crystal; space group; system; theory; remark; magnetic moment per atom [μB/atom]; measured
lanthanum cobalt platinum germanide (La2CoPtGe4); Amm2; (1 1 0) slab, thickness t = 7.6 Å; DFT-r2SCAN; doubtful; 0.03; -
Fe2PdNi; I4/mmm; -; DFT (LDA); -; 1.57; -
TiMnIrZn intermetallic; F-43m; -; DFT (LDA); -; 0.49; -
Cr5Co intermetallic; Cmmm; -; DFT-r2SCAN; doubtful; 0.52; -
Ni3Pt4In intermetallic; Pmmm; -; DFT-HSE06; -; 0.53; -
Ti2TaMoCo12 intermetallic; Fmm2; -; DFT-r2SCAN; doubtful; 0.87; -
ErSF; P4/nmm; -; DFT-HSE06; not the ground state; 1.00; -
rhodium nickel germanide (Rh2NiGe); Fm-3m; (1 1 0) slab, thickness t = 4.2 Å; vdW-DF-C09; -; 0.39; -
MnNi4Ge; -; (100) film, about 11 Å thick (on the ordered crystal's own axes), with Fe for the outermost Ni; DFT-HSE06; -; 1.55; -
manganese rhodium phosphide (MnRhP); Pnma; -; DFT-r2SCAN; -; 1.10; MnRhP (P-62m): saturation moment per atom 1 μB (4.2 K, magnetization)
hafnium zirconium vanadium selenide (Hf2Zr2VSe10); C2/m; -; SOGGA; -; 0.08; -
uranium cobalt germanide (UCoGe); Pnma; (0 1 0) slab, thickness t = 4.3 Å; DFT-r2SCAN; -; 0.11; -
FePt2Ni2; R3m; -; DFT-PBEsol; -; 0.91; -
Co2Pt2Ni3 intermetallic; C2/m; (1 0 0) slab, thickness t = 12.0 Å; DFT-r2SCAN; -; 1.01; -
MnCu4S5; I-4; (100) surface, 4.0 Å film; DFT-HSE06; -; 0.25; -
Cs2MnBr6; -; (111) film, about 12 Å thick (on the ordered crystal's own axes), with Rb for the outermost Cs; DFT-r2SCAN; -; 0.33; -
CrBr2 (chromium(II) bromide); P4_2/mnm; (0 0 1) slab, thickness t = 3.7 Å; r2SCAN+SOC; -; 1.33; -
MnAgAl2 intermetallic; P4/mmm; -; DFT-HSE06; -; 0.83; -
potassium rubidium cobalt selenide (KRbCo4Se4); Cmmm; -; AM05; -; 0.35; -
Rh5NiAl4; P4/mmm; (110) surface, 8.4 Å film; DFT-PBEsol; -; 0.13; -
palladium copper bromide (PdCuBr6); C2/m; -; r2SCAN+rVV10; -; 0.12; -
praseodymium copper phosphide (PrCu2P2); P4/nmm; -; DFT-PBEsol; -; 0.43; -
scheelite thulium vanadate; -; -; DFT-r2SCAN; -; 0.33; -
hollandite-type manganese dioxide(1 1 0) surface; -; thickness t = 20.6 Å; HISS; not the ground state; 1.00; -